DFT results

Within MPB, on r²SCAN, Ruddlesden–Popper Ba3Sn2O7 (gap: own) is found to have a shortest wavelength at which a waveguide's dispersion is anomalous of 762 nm.
Within revTPSS, intermetallic Sc3Mg2Tc (P-3m1, no. 164) is found to have a calculated band gap of 0.0 eV.
intermetallic Pt2Al (Pmma, no. 51) was studied in r2SCAN, where its root-mean-square Fermi velocity equals 3.46 10⁵ m/s, its plasma frequency along a equals 1.95 eV, its plasma frequency along b equals 2.10 eV and its plasma frequency along c equals 1.67 eV.
nitratine (NaNO3) (R-3c, no. 167) was studied in r2SCAN, where its shear modulus equals 16 GPa and its Young's modulus equals 41 GPa. In experiments on it, the shear modulus is 12 GPa (nitratine, single crystal, 298 K, isotropic average).
Within PBEsol, Ge5Te6 (R-3m, no. 166) is found to have a density of 6.50 g/cm³, an energy above competing phases of 6 meV/atom and a states at Fermi level of 0.54 per eV per atom.
Within r²SCAN0, takedaite (Ca3(BO3)2) is found to have a static permittivity of 10.
O'3-NaNiO2 (C2/m) was studied in Boltzmann equation in the hybrid HSE06 (remark: without scattering by spins), where its ratio of the best direction's lattice thermal conductivity to the worst's at 300 K by the Boltzmann equation in HSE06 equals 4.41, its lattice thermal conductivity in its worst direction at 300 K by the Boltzmann equation in HSE06 equals 7.56 W/(m K) and its mean lattice thermal conductivity in HSE06 at 300 K equals 17.53 W/(m K).
Within r²SCAN+rVV10, intermetallic MnAl3 (I4/mmm, no. 139) is found to have a density of 3.95 g/cm³, an energy above competing phases of 4 meV/atom, a cohesive energy of 3.89 eV/atom and a states at Fermi level of 0.39 per eV per atom. In experiments on MnAl3 (phase not stated), the density is 3.896 g/cm³ (X-ray).
Within r2SCAN, V4InAlC2 (P-6m2) is found to have a volume of 13 Å³ per atom.
Within Boltzmann equation in the hybrid HSE06, Sc4Ge3 (I-43d) is found to have a mean width of the phonons, as a share of their frequency, in HSE06 at 300 K of 0.8 %.
Within r2SCAN, intermetallic Rh3Zn4 (R-3, no. 148) is found to have a net moment of 0.0 μB per atom.
K2NaAlAs2 (potassium sodium aluminum arsenide) (Ibam, no. 72) was studied in an optimally tuned hybrid (PBE-based, with a spin-orbit correction), where its calculated excess of the least direct gap over the band gap, by the optimally tuned hybrid equals 0.13 eV.
Sc2AlB6 (scandium aluminum boride) (Pbam, no. 55) was studied in r2SCAN, where its bulk modulus equals 197 GPa.
Cu2ZnGeSe2S2 (C2) was studied in HSE06, where its calculated band gap equals 1.2 eV. In experiments on Cu2ZnGeSe2S2 (alloy, I-4), the band gap is 1.69 eV (film, external quantum efficiency edge).
Mo3Zn3N (Fd-3m) was studied in Boltzmann equation in the hybrid HSE06, where its share of the lattice thermal conductivity that is tunnelling between modes at 300 K by the Boltzmann equation in HSE06 equals 5.32 % and its mean width of the phonons, as a share of their frequency, at 300 K by the Boltzmann equation in HSE06 equals 0.42 %.
trirutile CoTa2O6 was studied in HSE06 (remark: without scattering by spins), where its lattice thermal conductivity along a at 300 K by the Boltzmann equation in HSE06 equals 6.61 W/(m K), its lattice thermal conductivity along b at 300 K by the Boltzmann equation in HSE06 equals 6.61 W/(m K), its lattice thermal conductivity along c at 300 K by the Boltzmann equation in HSE06 equals 5.90 W/(m K), its mean lattice thermal conductivity with one isotope of each element at 300 K by the Boltzmann equation in HSE06 equals 6.37 W/(m K) and its lattice thermal conductivity in its best direction at 300 K by the Boltzmann equation in HSE06 equals 6.61 W/(m K).
Within r2SCAN, a (1 1 -1) slab of Cs3BAs2 (C2/c, no. 15) is found to have a surface energy of 0.2 J/m².
orthorhombic GeSe (temperature: 900, bands: hse06, doping: 20) was studied in r²SCAN's bands fitted to HSE06's (with spin-orbit coupling), where its band gap of the bands used, in HSE06 with spin-orbit coupling, negative for an overlap equals 1.36 eV.
The (010) surface of ScB3O6 (Ibam) was studied in r2SCAN, where its ionization potential equals 7.8 eV.
Within Boltzmann equation in the hybrid HSE06, CaAl2O4 (calcium aluminum oxide) (P2_1/c, no. 14) (temperature: 300) is found to have a mean width of the phonons, as a share of their frequency, at 300 K by the Boltzmann equation in HSE06 of 2.80 % and a share of the lattice thermal conductivity that is tunnelling between modes at 300 K by the Boltzmann equation in HSE06 of 43.69 %.
BiPtSe (bismuth platinum selenide) (P2_13, no. 198) was studied in r2SCAN, where its resistivity at 300 K equals 46 μΩ cm.
Within r2SCAN, MgSnAsP (Cc, no. 9) (temperature: 300) is found to have a lattice thermal conductivity along c at 300 K by the Boltzmann equation in r2SCAN of 14.97 W/(m K).
A (2 1 2) slab of intermetallic Hf3Al2 (P4_2/mnm, no. 136) was studied in r2SCAN, where its surface energy equals 2.0 J/m².
In2AsP (I-42d) was studied in strained cells' levels (r²SCAN, without spin-orbit coupling), where its holes' deformation potential equals 1.7 eV.
Within r²SCAN+rVV10, Bi3AlS6 (bismuth aluminum sulfide) (P2_1/m, no. 11) is found to have a net moment of 0.0 μB per atom.
zinc blende GaP (F-43m, no. 216) was studied in r²SCANh, where its calculated least direct gap equals 2.93 eV, its calculated band gap with spin-orbit coupling equals 2.29 eV, its density equals 4.14 g/cm³ and its energy above competing phases equals -486 meV/atom. When it is measured, the smallest direct gap is 2.78 eV (zincblende, 300 K, at zone centre), the band gap is 2.3 eV (zinc-blende, indirect) and the density is 4.13 g/cm³ (theoretical density).
SrCo2(AsO4)2 (P-3, no. 147) was studied in r²SCAN+U, where its volume equals 16 Å³ per atom. Experiment gives SrCo2(AsO4)2 (P-1) a volume of 12.70 Å³/atom (diffraction).
Within HSE06, AgIn3Sb2Te2 (P-4m2, no. 115) is found to have a calculated least direct gap of 0.45 eV and a calculated band gap with spin-orbit coupling of 0.22 eV.
Rb2Sn2O3 (R-3m) was studied in r²SCAN+rVV10, where its density equals 4.78 g/cm³, its energy above competing phases equals -53 meV/atom and its cohesive energy equals 4.07 eV/atom.
Within Boltzmann equation in r²SCAN+rVV10, CaGa2Te4 (calcium gallium telluride) (I422, no. 97) (temperature: 300) is found to have a mean lattice thermal conductivity in r2SCAN with dispersion forces at 300 K of 1.39 W/(m K), a lattice thermal conductivity in its worst direction at 300 K by the Boltzmann equation in r2SCAN of 0.86 W/(m K), a ratio of the best direction's lattice thermal conductivity to the worst's at 300 K by the Boltzmann equation in r2SCAN of 2.85, a mean width of the phonons, as a share of their frequency, at 300 K by the Boltzmann equation in r2SCAN of 2.78 % and a share of the lattice thermal conductivity that is tunnelling between modes at 300 K by the Boltzmann equation in r2SCAN of 6.44 %.
Within HSE06+D3, Sc2GeTe4 (R-3m, no. 166) (temperature: 300) is found to have a lattice thermal conductivity along c at 300 K by the Boltzmann equation in HSE06 of 1.69 W/(m K).
Within derived from AMSET without the carriers' screening of phonons (r²SCAN's bands fitted to HSE06's, with spin-orbit coupling), and from the phonons' Boltzmann equation (r²SCAN+rVV10), MgZn4Te5 (P3m1) is found to have a peak figure of merit with electrons at 600 K for the lattice scaled from 300 K of 0.070.